DFT results

## MoTa in Cmmm, No. 65
r²SCAN results
heat of formation: -0.10 eV atom⁻¹

## NiPtCoFe3 in P4mm, No. 99, aluminum replacing iron (next to 4 Co, 4 Fe and 4 Pt), 16.7% Al doping
LDA results
mean density of states in a window of roughly ±0.4 eV centred on E_F: 0.959 states/eV per atom
spin polarization near the Fermi level: -55.46 %
total magnetization of the cell: 18.04 μB
maximum local spin moment: 2.746 μB

## Zn3Cd2MgO6(100) in C2, No. 5, 10.1-Å-thick slab
r²SCAN results
ionisation energy: 5.90 eV

## WMoS2Te2 in Cm, sheet, 2 layers
PBE+D3(BJ) results
remark: doubtful
WF: 5.75 eV

## FeSi-type CrSi(001), 4.6-Å-thick slab
PET-OMat-S (machine-learned potential) results
surface energy σ: 1.80 J/m²

## MoTaCN in P3m1, No. 156, tungsten replacing tantalum (next to 6 C), 1 in every 8 substituted
PBE results
substitutional energy: 0.47 eV

## ordered LiTa0.5Nb0.5O3 in R-3, No. 148
PBE results
elastic modulus C13: 96.97 GPa
elastic modulus C33: 276.4 GPa
elastic modulus C44: 110.8 GPa
Poisson's ratio (Voigt–Reuss–Hill average): 0.219
aggregate compressional wave velocity V_P: 6.819 km/s
transverse acoustic velocity v_T in polycrystalline form: 4.092 km/s

## InGaSbAs in R3m
SevenNet-0 (machine-learned potential) results
heat of formation: -0.20 eV atom⁻¹

## Pt4Pd2La9 in P1, No. 1
PBEsol results
mean density of states in a window of roughly ±0.4 eV centred on E_F: 0.979 states/eV per atom
excess enthalpy over a mechanical mixture of R-3 La3Pt2 and R-3 La3Pd2: -1.973 meV atom⁻¹

## InZn2Sc3O8 in Cm, No. 8, neutral scandium vacancy (site 1 of 3), 28-atom supercell, referenced to the pure elements
PBEsol results
E_f: 12.14 eV

## ordered Sc0.125Ga0.375Al0.5N in R-3m, No. 166
PBEsol results
direction-averaged hole mass m_h (harmonic mean): 0.651 m0

## NaTl-type LiCd in Fd-3m, (111) surface, 11.6 Å film
PBEsol results
mean density of states in a window of roughly ±0.2 eV centred on E_F: 0.405 states/eV per atom

## Sc5GaN6 in C2/m, (100) surface, 6.8 Å film
vdW-DF2 results
E_vac − E_CBM: 2.80 eV

## NiSi(010) in Pmmn, No. 59, 8.2-Å-thick slab
PBE results
remark: doubtful: it includes the strain energy of another functional's geometry
surface energy σ: 1.64 J/m²

## InAg2(11-20) in R3m, No. 160, 7.6-Å-thick slab
r²SCAN results
WF: 4.13 eV

## Al4Cu2CoIr in Cmm2, No. 35, neutral iridium vacancy, 32-atom supercell, referenced to the pure elements
PBE results
remark: doubtful: it includes the strain energy of another functional's geometry
E_f: 3.07 eV

## ordered Zr0.5Ti0.5N(110) in P4/mmm, No. 123, 6.7-Å-thick slab
PBEsol results
remark: doubtful: it includes the strain energy of another functional's geometry
surface energy σ: 1.51 J/m²

## FeReAs in P-62m, No. 189, nickel replacing iron, 16.7% Ni doping
AM05 results
mean density of states in a window of roughly ±0.4 eV centred on E_F: 0.799 states/eV per atom
spin polarization near the Fermi level: 1.63 %
total magnetization of the cell: 1.276 μB
maximum local spin moment: 0.720 μB

## FeB4(010) in Pnnm, No. 58, 5.3-Å-thick slab
LDA results
remark: doubtful: it includes the strain energy of another functional's geometry
surface energy σ: 4.32 J/m²

## 1T-TiS2 in P-3m1, No. 164, neutral native sulfur interstitial, biaxially strained by +1.5% in the (0001) plane, cell of 27 atoms
PBE+D3(BJ) results
maximum atomic displacement in the host lattice: 1.023 Å

## ordered In0.25Al0.75As(010) in Cm, No. 8, 10.2-Å-thick slab
PBEsol results
E_vac − E_CBM: 4.49 eV

## Ni2In3 in P-3m1
r²SCAN results
mean density of states in a window of roughly ±0.2 eV centred on E_F: 0.309 states/eV per atom

## willemite-II Si3N4, neutral silicon vacancy, 28-site supercell
PBEsol results
calculated largest gap near E_F: 3.281 eV
calculated highest occupied to lowest unoccupied eigenvalue gap: 0.000 eV
measured: undoped Si3N4 (amorphous): band gap 5.0 eV (stoichiometric)

## BP in P63/mmc, No. 194, sheet, 2L
HSE06 results
calculated E_g^dir: 0.843 eV
measured: BP (F-43m): smallest direct gap 4.25 eV (film, photo- and electroreflectance)

## ZnO(10-10), 5.6-Å-thick slab
HSE06@PBE results
E_vac − E_CBM: 4.36 eV
measured: electron affinity 4.6 eV (single crystal, (10-10) face, sputtered and annealed, extrapolated to time zero after annealing, ARUPS)

## MnP-type WP(100) in Pnma, No. 62, 11.4-Å-thick slab
r²SCAN results
mean density of states in a window of roughly ±0.2 eV centred on E_F: 0.430 states/eV per atom

## Cr2Rb3Cl9 in P63/mmc, No. 194, tungsten replacing chromium, 1 in every 4 substituted
PBEsol results
maximum local spin moment: 2.546 μB

## InGaMgO4 in R3m, neutral Ga vacancy, 28-atom cell
LDA results
average outward relaxation of the first-neighbor shell around the defect: 0.137 Å
maximum atomic displacement in the host lattice: 0.420 Å

## zeta′-SnAu5, antimony replacing tin, 1 in every 4 substituted
PBE results
remark: doubtful
mean density of states in a window of roughly ±0.4 eV centred on E_F: 0.248 states/eV per atom

## Ga7Te10 in R32, No. 155, chlorine replacing tellurium (site 2 of 5), 1 in every 20 substituted
PBE results
cell length a: 14.72 Å
unit-cell parameter c: 18.21 Å
average distance from the impurity site to the 2 nearest atoms: 2.421 Å
atomic volume change ΔΩ/Ω_0: 0.046 %

## MgZn5O6 in P31m, (10-10) surface, 9.7 Å film
PBEsol results
surface energy σ: 1.06 J/m²

## Sc2CO in P-6m2
MACE-MPA-0 (machine-learned potential) results
average volume per atom: 13.8 A^3/atom